DFT results

[DFT-PBE] Pb₂Zr₂N₃F₃ (No. 47): volume = 15.4 Å³/atom
[DFT-PBE] MgC6 (P6/mmm): density = 1.295 g/cm³, mean distance to the nearest neighbour = 1.815 Å, lattice constant a = 4.267 Å, lattice constant c = 7.835 Å, mean distance from the Mg site to its 30 nearest neighbours = 4.457 Å
[PET-OMat-S+D3(BJ) (machine-learned potential)] ordered Mg₀.₂₅Zn₀.₇₅O (No. 25), -0.8% uniaxial strain along [100]: volume = 12.0 Å³/atom
[PET-OMat-S (machine-learned potential)] NiFe₂ (No. 12) (remark: doubtful: it relaxed to a cell whose proportions differ from the given one's by over 8%): bulk modulus = 160 GPa; vs experimental value: NiFe2 (alloy, Fm-3m): bulk modulus = 101.6 GPa (298 K, adiabatic)
[PET-OMat-S (machine-learned potential)] CaMg4Y (P-6m2): energy of formation = -0.09 eV/atom
[PET-OMAD-S (machine-learned potential)] Sn₄Ge₃Si₅ (No. 8), +2% biaxial strain in the (010) plane: energy relative to the unstrained cell = 7.238 meV/atom, mean in-plane stress, positive in tension = 2.043 GPa
[PET-MAD-S 1.6+D3(BJ) (machine-learned potential)] cubic perovskite barium zirconate, +2.4% biaxial strain in the (110) plane (remark: without LO-TO splitting): top optical phonon = 480 cm-1; vs experimental value: unstrained BaZrO3 (cubic perovskite, Pm-3m): highest zone-centre phonon = 520 cm⁻¹ (ceramic, IR spectroscopy)
[DFT-PBE] Ho₃Co₁₁C₄ (No. 191): lattice constant a = 4.999 Å, lattice constant c = 9.511 Å
[PET-OMat-S (machine-learned potential)] ordered In₀.₅Ga₀.₂₅Al₀.₂₅N (No. 6) (remark: without LO-TO splitting): top optical phonon = 677 cm-1
[PET-OMat-S (machine-learned potential)] manganese ditelluride (No. 194) (remark: doubtful: it includes the strain energy of another functional's geometry): energy relative to the Pa-3 structure = 4.49 meV/atom
[optB88-vdW] Ti₂Ag (No. 139): volume = 17.1 Å³/atom
[DFT-PBE] ScBN2 (Cm): mean electron mass = 0.85 m_e
[DFT-PBE] EuMn2Sb2 (P3m1), at 6 GPa: largest spin moment on one atom = 6.708 μB
[DFT-r2SCAN] MnCoAlSi (No. 216) (remark: doubtful): density of states within about 0.2 eV of the Fermi level = 0.616 states/eV per atom
[DFT-PBEsol] Ag₃Sb (No. 59): energy of formation = 0.01 eV/atom; vs experimental value: formation enthalpy = 1.13 kJ/mol (powder, EMF of galvanic cells)
[MACE-MPA-0 (machine-learned potential)] SrYCoO₄ (No. 65), Amm2 order with 67% unlike pairs: volume = 12.7 Å³/atom
[DFT-PBE] Mn₂Rh₂SbIn₃ (No. 6), on the lattice of Mn2Rh2SbBi3: mean distance to the nearest neighbour = 2.720 Å, mean distance from the In site to its 6 nearest neighbours = 2.872 Å
[DFT-PBEsol] lanthanum scandate (No. 156): hole mass (harmonic mean over directions) = 1.838 m_e
[DFT-PBE] Li6BiSbO8 (P2): volume = 10.5 Å³/atom
[DFT-PBEsol] LiYAgP₂ (No. 47), +2% uniaxial strain along [010], other dimensions held: density of states within about 0.2 eV of the Fermi level = 0.377 states/eV per atom, energy relative to the unstrained cell = 3.245 meV/atom, uniaxial stress, positive in tension = 3.297 GPa
[DFT-r2SCAN] ordered CuGa₀.₅Al₀.₅O₂ (No. 164) (remark: doubtful: it includes the strain energy of another functional's geometry): energy of formation = -1.87 eV/atom
[DFT-PBEsol] germanium-I: volume = 23.0 Å³/atom; vs experimental value: volume = 22.63 Å³/atom (diffraction)
[HSE06@PBE] ilmenite sodium bismuthate (No. 148), at 4.5 GPa: calculated band gap = 2.58 eV; vs experimental value: NaBiO3 (R-3) at ambient pressure: band gap = 2.53 eV
[GFN1-xTB (tight binding)] Pb5SSe4 (I4/mmm), -1.5% biaxial strain in the (110) plane: energy relative to the unstrained cell = 11.21 meV/atom, mean in-plane stress, positive in tension = -4.868 GPa